First-principles data

Q: What does derived from Berry phases for the Born charges (r²SCAN+U) give for Li4V7O12 in P21?
A: The max. principal BEC of V is 6.90 e.

Q: What does Meep, on r²SCAN+U with the gap of HSE06 give for scheelite-type GdLiMo2O8 in I-4?
A: The polarization extinction ratio (PER) of the wire grid at 248 nm is 5.3 dB and the wire-grid transmittance T at λ = 248 nm is 81 %.

Task: estimate the r²SCAN+rVV10 result for BiLa2Te in R-3m.
Answer: smallest principal plasma frequency ħω_p 3.68 eV, middle principal plasma frequency normalised by the highest 0.93, solar absorption efficiency of a flat surface 62 %, visible light transmission (VLT) at 10 nm film thickness 48 %, negative of the ratio of the real to the imaginary part of the permittivity at 1064 nm 0.00 and 1064 nm reflectivity 15 %

Task: estimate the r2SCAN result for Ca2GeO4 in P21/c.
Answer: ΔEf -2.76 eV atom⁻¹

Task: estimate the r2SCAN result for Nb5Ir in Cmmm.
Answer: computed energy gap 0.00 eV

Q: What does Boltzmann equation in the hybrid HSE06 give for ordered MgSe0.8S0.2 in Immm (temperature: 300)?
A: The HSE06-BTE ⟨κl⟩ at 300 K is 5.17 W/m-K, the LTC in the most thermally resistive direction at 300 K from the phonon Boltzmann equation at the HSE06 level is 4.72 W/m-K, the highest-to-lowest directional ratio of lattice thermal conductivity κl at 300 K obtained by solving the BTE with HSE06 is 1.22, the mode-averaged relative phonon linewidth ⟨Γ/ω⟩ (HSE06 + BTE, 300 K) is 3.70 % and the relative coherence contribution to the lattice thermal conductivity at 300 K (BTE, HSE06) is 7.10 %.

Task: estimate the r2SCAN result for Cu2SSe2Sn in Cmc21.
Answer: ΔEf -0.35 eV atom⁻¹

Task: estimate the HSE06 result for InAlO2 in Pna21.
Answer: computed energy gap 2.00 eV

Task: estimate the r²SCAN+rVV10, from the optical spectrum result for Cu8In3Zr in R3m.
Answer: Drude plasma frequency 3.42 eV

Task: estimate the r2SCAN result for In5MgS8 in F-43m.
Answer: r2SCAN resistivity of a square wire of width 8 nm at 300 K, including any spin-orbit correction 132.1 micro-ohm cm, τ_Drude (300 K, r2SCAN, SOC-corrected where applicable) 6.4 fs, phonon contribution to the resistivity at 77 K from Ziman's formula with the r2SCAN functional and any spin-orbit coupling (SOC) correction 15.06 micro-ohm cm, Drude plasma frequency calculated with r2SCAN 2.80 eV, phonon-limited TCR at 300 K (r2SCAN, including any SOC correction) 0.368 % per K and maximum-to-minimum directional resistivity ratio from r2SCAN with any spin-orbit coupling correction 1.00

Q: What does HSE06, on the structure from r²SCAN+U, of the electrons alone, at long wavelengths give for Ni3V2O8 in Cmce?
A: The index of refraction is 2.170 and the birefringence is 0.024.

Q: What does HSE06 give for CaO4Sc2 in Pnma?
A: The computed energy gap is 5.25 eV.

Task: estimate the r²SCAN+U result for CrO24P6Sb3 in R3 (remark: the magnetic order is undecided).
Answer: total magnetic moment per atom 0.09 μB per atom

Q: What does r²SCAN+rVV10 give for the (01-18) surface of CdAlAsSe in R3m?
A: The surface energy σ is 0.71 J m⁻².

Q: What does HSE06 give for As2Rh in P21/c (temperature: 300)?
A: The lattice thermal conductivity (LTC) along the highest-LTC direction, HSE06-BTE, 300 K is 35.96 W/m-K, the directionally averaged lattice thermal conductivity κL of the isotopically pure crystal at 300 K from the HSE06 phonon BTE is 33.42 W/m-K, the four-phonon scattering fraction for heat-carrying phonons at 300 K (BTE, HSE06) is 3.8 %, the HSE06 BTE mean free path Λ50 at 50% thermal conductivity accumulation at 300 K is 103.6 nm, the κ_lat (a axis, 300 K, HSE06 BTE) is 31.98 W/m-K and the phononic thermal conductivity κph parallel to the crystallographic b axis at 300 K from the BTE at the HSE06 level is 35.96 W/m-K.

Task: estimate the r²SCAN+rVV10 result for Au4Y3Zn2 in Amm2.
Answer: cell volume per atom 20.5 A^3/atom

Q: What does BSE on r²SCAN give for cubic Na3PSe4?
A: The linear dichroism at the P 1s absorption edge is 0.00 Mb and the redshift of the first phosphorus K-edge peak from the conduction band onset by the Bethe-Salpeter equation is 0.3 eV.

Task: estimate the Meep, on r²SCAN result for NiPr2Sn6 in Cmmm.
Answer: polarization extinction ratio (PER) of the wire grid at 365 nm 32.5 dB and wire-grid transmittance T at λ = 365 nm 66 %

Task: estimate the r2SCAN result for Ba2HfS4 in I4/mmm.
Answer: bulk modulus K 62 GPa

Q: What does r2SCAN give for CsHgIn6 in P4/mmm?
A: The bulk modulus K is 31 GPa.

Q: What does r2SCAN give for HfNb2C2 in R-3m?
A: The ΔEf is -0.78 eV atom⁻¹.

Task: estimate the strained cells' levels (r²SCAN, without spin-orbit coupling) result for BIBO (B3BiO6).
Answer: deformation potential constant E1 for electrons 3.5 eV

Task: estimate the r2SCAN result for the (0001) surface of AlSiSe3 in R-3.
Answer: ionization potential 6.16 eV

Q: What does HSE06 give for CaSmAlO4 in I4mm (remark: 4f levels left out)?
A: The computed smallest direct gap is 5.39 eV and the computed band gap with SOC is 4.83 eV.

Task: estimate the r²SCAN+rVV10 result for InZr in P4/mmm.
Answer: shear modulus 57 GPa and elastic modulus 145 GPa

Q: What does r²SCAN+rVV10 give for HfNiY in P4/nmm?
A: The middle principal plasma frequency normalised by the highest is 1, the solar absorption efficiency of a flat surface is 50 %, the visible light transmission (VLT) at 10 nm film thickness is 28 %, the negative of the ratio of the real to the imaginary part of the permittivity at 633 nm is 0.00, the 633 nm reflectivity is 49 % and the difference in %R between polarizations (λ = 633 nm) is 1 points.

Q: What does PBEsol, with the gap widened to HSE06's give for InS3Sb in Pnma?
A: The high-frequency dielectric constant with the band gap corrected to the HSE06 value is 8.8 and the total (electronic + ionic) dielectric constant with the gap shifted to that of HSE06 is 25.8.

Task: estimate the r²SCAN+rVV10 result for HgI3Li in Cmc21 (remark: without LO-TO splitting).
Answer: highest phonon wavenumber at q = 0 (without LO–TO splitting) 224 1/cm

Task: estimate the r2SCAN result for the (201) surface of W2AlB2 in P4/mbm.
Answer: vacuum work function 4.58 eV

Task: estimate the r²SCAN+U with the gap of HSE06, with independent particles result for Sr3Fe2O5 in Immm.
Answer: film extinction coefficient at 365 nm 0.19 and film refractive index at 365 nm 2.31

Q: What does r²SCAN+U give for O4Ti2V in C2/m?
A: The energetic preference for ferromagnetism over the lowest-lying alternative ordering is -123 meV per magnetic atom.

Task: estimate the r2SCAN result for CaO6V2 in C2/m.
Answer: bulk modulus K 62 GPa
Experiment gives CaO6V2 (C2/m) a bulk modulus of 49.1 GPa (powder, high-pressure synchrotron X-ray diffraction).